We ran r2SCAN meta-GGA on Ni2AsSb (P-6m2) (+3% uniaxial strain along [11-20]) and found that its volume is 15.8 A^3/atom.
When Co2Ni3Si10 (I4/mmm) (-1.5% biaxial strain in the (001) plane) is calculated with DFT (PBEsol), the unit-cell edge length a is 3.722 Å, the unit-cell parameter c is 27.17 Å, the mass per unit volume is 5.070 g/cm^3, the average nearest-neighbour interatomic distance is 2.282 Å, the shortest center-to-vertex distance in the Co coordination polyhedron is 2.261 Å and the longest center-to-vertex distance in the Co coordination polyhedron is 2.314 Å.
We ran DFT (PBEsol) on tetragonal ordered In0.5Ga0.25Al0.25P (#115) (-0.5% biaxial strain in the (001) plane) and found that its average electron effective mass is 0.12 m_0.
When SrH4As2O8 (P-1) is calculated with SevenNet-0 (machine-learned potential), the isotropic shear modulus μ (Hill approximation) is 18.83 GPa, the VRH-averaged elastic modulus E is 48.05 GPa, the Poisson's ratio (Voigt–Reuss–Hill average) is 0.276, the speed of sound (longitudinal, polycrystalline) is 4.290 km/s, the transverse wave speed cT in a polycrystalline solid is 2.386 km/s and the elastic Debye temperature θD is 342.1 K.
We ran DFT (PBE) on trigonal Nb3CS2 (#164) (at 12 GPa) and found that its density of states within about 0.4 eV of the Fermi energy is 0.653 states/eV per atom.
We ran DFT (PBE) on tetragonal ordered In0.25Al0.75As (#115) and found that its volume is 24.9 A^3/atom.
We ran DFT (PBE) on tetragonal AgCu2AuSn2 (#107) (at 3 GPa) and found that its density of states within about 0.2 eV of the Fermi energy is 0.326 states/eV per atom.
We ran PET-OMAD-S (machine-learned potential) on In2BAs3 (P3m1) (+1% biaxial strain in the (0001) plane) and found that its volume is 23.5 A^3/atom.
When SiO2 (C2221) is calculated with GLLB-SC, the theoretical band-gap energy is 10.08 eV. When SiO2 (phase not stated) is measured, the band gap is 9.0 eV (300 K).
We ran DFT-LDA on rhombohedral ordered OsGe0.25Si0.75 (#146) and found that its ΔHf is -0.25 eV per atom.
We ran GLLB-SC on cubic ordered PbS0.5Se0.5 (#227) and found that its average electron effective mass is 0.16 m_0.
We ran rev-vdW-DF2 on hexagonal Pb2CGe (#187) and found that its density of states within about 0.2 eV of the Fermi energy is 0.845 states/eV per atom.
When Ga2S2Te (I41md) (+2.4% biaxial strain in the (001) plane, other dimensions held) is calculated with DFT (PBEsol), the average in-plane normal stress (+ tensile, − compressive) is 1.566 GPa.
When a nanosheet of germanium monoselenide (-1.6% uniaxial strain in its plane, at right angles to a shortest lattice vector) is calculated with HSE06@PBE, the theoretical band-gap energy is 2.88 eV.
We ran r2SCAN meta-GGA on tetragonal In2GaP2As (#119) and found that its theoretical minimum vertical band gap is 0.841 eV.
When orthorhombic In2GaP3 (#44) is calculated with r2SCAN meta-GGA, the theoretical band-gap energy is 1.35 eV.
When cubic triiron silicide (#221) is calculated with LDA (VWN), the density of states within about 0.2 eV of the Fermi energy is 1.146 states/eV per atom, the average Fermi velocity is 1.849 10⁵ m/s, the spin polarization near the Fermi level is -42.19 % and the largest on-site spin moment is 1.936 μB. Experiment gives Fe3Si (Fm-3m) an ordered moment of 2.4 μB (for Fe).
We ran PBE+D3(BJ) on trigonal ordered MoSe1.5Te0.5 (#156) and found that its volume is 20.8 A^3/atom.
When MoVSe4 (P-6m2) (-2.25% biaxial strain in the (0001) plane) is calculated with DFT-LDA, the net magnetic moment μ is 0.12 μB/atom.
When zinc-blende gallium antimonide is calculated with HSE06 hybrid DFT, the theoretical band-gap energy is 0.29 eV. When GaSb (F-43m) is measured, the band gap is 0.81 eV (zinc blende, 0 K, temperature-dependent photoluminescence).
When monoclinic FeCo2Ni3 (#12) is calculated with DFT (PBEsol), the total density of states (TDOS) at EF is 1.051 states/eV per atom, the spin polarization near the Fermi level is -72.32 % and the largest on-site spin moment is 2.642 μB.
We ran DFT (PBEsol) on monoclinic HfWO5 (#6) and found that its theoretical band-gap energy is 0.63 eV.
We ran BLYP on Cu6SnSb (Pmm2) (remark: doubtful: it relaxed to a cell whose proportions differ from the given one's by over 8%; without LO-TO splitting) and found that its highest Γ-point phonon frequency is 196 cm^-1.
When SrTiO3 (P4mm) is calculated with r2SCAN meta-GGA, the volume is 12.0 A^3/atom. In experiments on SrTiO3 (Pm-3m), the volume is 11.85 Å³/atom (diffraction).